Formula & Space group & System & Theory & Result & lab value \\
\hline
Pb$_3$CdSSe$_3$ & #44 & biaxially strained by +1% in the (001) plane & r2SCAN+rVV10 & lattice constant a 4.143 Å; lattice constant b 8.635 Å; lattice constant c 12.20 Å; density 7.632 g/cm³; mean distance to the nearest neighbour 2.774 Å; shortest distance from Pb to its first shell of neighbours 2.686 Å & - \\
CsInBr$_2$ & #15 & - & r2SCAN & lattice constant a 10.53 Å; lattice constant b 9.538 Å; lattice constant c 8.151 Å; density 3.998 g/cm³; mean distance to the nearest neighbour 3.100 Å; β of the conventional cell 124.2 ° & - \\
Be$_2$SnSiP$_4$ & #82 & - & r2SCAN & lattice constant a 5.260 Å; lattice constant c 10.54 Å; density 3.288 g/cm³; mean distance to the nearest neighbour 2.230 Å & - \\
BaMoF$_6$ & #166 & - & r2SCAN & lattice constant a 7.516 Å; lattice constant c 7.329 Å; density 4.825 g/cm³; mean distance to the nearest neighbour 2.060 Å & - \\
L12 TiPd$_3$ & - & biaxially strained by +0.75% in the (111) plane & r2SCAN & lattice constant a 3.906 Å; density 10.23 g/cm³; mean distance to the nearest neighbour 2.751 Å; shortest distance from Pd to its first shell of neighbours 2.751 Å; longest distance from Pd to its first shell of neighbours 2.773 Å; strain normal to the (111) plane -0.495 % & unstrained TiPd3 (Pm-3m): a = 3.82 Å (diffraction) \\
Ti6HfAl & P-6m2 & +1% biaxial strain in the (0001) plane & r2SCAN & lattice constant a 5.969 Å; lattice constant c 4.653 Å; density 5.699 g/cm³; mean distance to the nearest neighbour 2.891 Å; shortest distance from Al to its first shell of neighbours 2.883 Å; longest distance from Al to its first shell of neighbours 2.984 Å & - \\
TaAu & #67 & pressure: 20 GPa & r2SCAN & lattice constant a 3.723 Å; lattice constant b 4.113 Å; lattice constant c 8.435 Å; density 19.44 g/cm³; mean distance to the nearest neighbour 2.772 Å; shortest distance from Ta to its first shell of neighbours 2.772 Å & - \\
AlBP$_2$ & #156 & pressure: 10 GPa & r2SCAN & lattice constant a 3.404 Å; lattice constant c 5.877 Å; density 2.808 g/cm³; mean distance to the nearest neighbour 2.041 Å; shortest distance from Al to its first shell of neighbours 2.216 Å; longest distance from Al to its first shell of neighbours 2.312 Å & - \\
Cd$_5$S$_2$Se$_3$ & #160 & - & HSE06 & lattice constant a 4.269 Å; lattice constant c 52.37 Å; density 5.202 g/cm³; mean distance to the nearest neighbour 2.598 Å; shortest distance from Cd to its first shell of neighbours 2.548 Å; longest distance from Cd to its first shell of neighbours 2.661 Å & - \\
PbSnSe$_2$ & #123 & biaxially strained by +0.8% in the (001) plane & r2SCAN & lattice constant a 4.352 Å; lattice constant c 6.090 Å; density 6.967 g/cm³; mean distance to the nearest neighbour 3.045 Å; shortest distance from Pb to its first shell of neighbours 3.045 Å; longest distance from Pb to its first shell of neighbours 3.077 Å & - \\
W$_2$ZnO$_4$ & #227 & biaxially strained by -0.75% in the (111) plane & r2SCAN & lattice constant a 8.520 Å; density 10.68 g/cm³; mean distance to the nearest neighbour 1.935 Å; shortest distance from W to its first shell of neighbours 2.117 Å; longest distance from W to its first shell of neighbours 2.121 Å; strain normal to the (111) plane 1.359 % & - \\
CsTiO$_6$Cl & #149 & biaxially strained by +1.2% in the (0001) plane & r2SCAN & lattice constant a 4.957 Å; lattice constant c 6.649 Å; density 3.665 g/cm³; mean distance to the nearest neighbour 1.864 Å; shortest distance from Cl to its first shell of neighbours 1.681 Å; longest distance from Cl to its first shell of neighbours 1.681 Å & - \\
InGa$_2$Al$_3$Sb$_6$ & #156 & pressure: 3 GPa & HSE06 & lattice constant a 4.323 Å; lattice constant c 21.23 Å; density 5.149 g/cm³; mean distance to the nearest neighbour 2.633 Å; shortest distance from Al to its first shell of neighbours 2.617 Å; longest distance from Al to its first shell of neighbours 2.640 Å & - \\
ScSbO$_4$ & #65 & uniaxial strain ε = -1.6% along [010] & r2SCAN & lattice constant a 6.605 Å; lattice constant b 6.777 Å; lattice constant c 3.153 Å; density 5.429 g/cm³; mean distance to the nearest neighbour 1.994 Å; shortest distance from Sb to its first shell of neighbours 1.945 Å & - \\
CuAgHgSnSe2Te2 & C2 & -0.8% biaxial strain in the (010) plane & r2SCAN & lattice constant a 8.676 Å; lattice constant b 12.19 Å; lattice constant c 6.141 Å; density 6.466 g/cm³; mean distance to the nearest neighbour 2.546 Å; shortest distance from Sn to its first shell of neighbours 2.604 Å & - \\
MgCd$_2$S$_2$Te & #156 & pressure: 1.5 GPa & HSE06 & lattice constant a 4.224 Å; lattice constant c 10.45 Å; density 4.532 g/cm³; mean distance to the nearest neighbour 2.558 Å; shortest distance from Te to its first shell of neighbours 2.735 Å; longest distance from Te to its first shell of neighbours 2.766 Å & - \\
Cd2GeSiAs4 & I-4 & at 6 GPa & HSE06 & lattice constant a 5.816 Å; lattice constant c 10.79 Å; density 5.689 g/cm³; mean distance to the nearest neighbour 2.388 Å; shortest distance from Cd to its first shell of neighbours 2.578 Å; longest distance from Cd to its first shell of neighbours 2.583 Å & - \\
NaClF$_2$ & #194 & - & HSE06 & lattice constant a 3.720 Å; lattice constant c 11.47 Å; density 2.331 g/cm³; mean distance to the nearest neighbour 1.986 Å & - \\
Sr$_2$GeO$_4$ (strontium orthogermanate) & #40 & biaxially strained by -3% in the (010) plane & r2SCAN & lattice constant a 7.678 Å; lattice constant b 9.772 Å; lattice constant c 5.705 Å; density 4.840 g/cm³; mean distance to the nearest neighbour 1.939 Å; shortest distance from O to its first shell of neighbours 1.752 Å & - \\
MoAs$_2$ (molybdenum diarsenide) & #12 & uniaxial strain ε = +3% along [001] & r2SCAN & lattice constant a 9.085 Å; lattice constant b 3.300 Å; lattice constant c 7.970 Å; density 7.910 g/cm³; mean distance to the nearest neighbour 2.538 Å; shortest distance from Mo to its first shell of neighbours 2.581 Å & MoAs2 (C2/m): a = 9.064, b = 3.295, c = 7.715 Å (on the paper's own axes) \\
LiRuF$_6$ & #149 & - & HSE06 & lattice constant a 4.953 Å; lattice constant c 4.656 Å; density 3.727 g/cm³; mean distance to the nearest neighbour 1.885 Å & - \\
rutile stannic oxide & #136 & - & HSE06 & lattice constant a 4.755 Å; lattice constant c 3.188 Å; density 6.942 g/cm³; mean distance to the nearest neighbour 2.059 Å; shortest distance from Sn to its first shell of neighbours 2.059 Å; longest distance from Sn to its first shell of neighbours 2.060 Å & a = 4.72, c = 3.17 Å, density 6950 kg/m³, or 6.95 g/cm³ (tetragonal, 293 K) \\
GeSi$_2$ & #74 & - & r2SCAN & lattice constant a 3.897 Å; lattice constant b 11.69 Å; lattice constant c 5.509 Å; density 3.409 g/cm³; mean distance to the nearest neighbour 2.370 Å; shortest distance from Ge to its first shell of neighbours 2.402 Å & - \\
Ga2S2Se & Cc & -3% biaxial strain in the (001) plane & HSE06 & lattice constant a 11.11 Å; lattice constant b 6.483 Å; lattice constant c 7.234 Å; density 4.172 g/cm³; longest distance from Ga to its first shell of neighbours 2.436 Å; strain normal to the (001) plane 1.081 % & - \\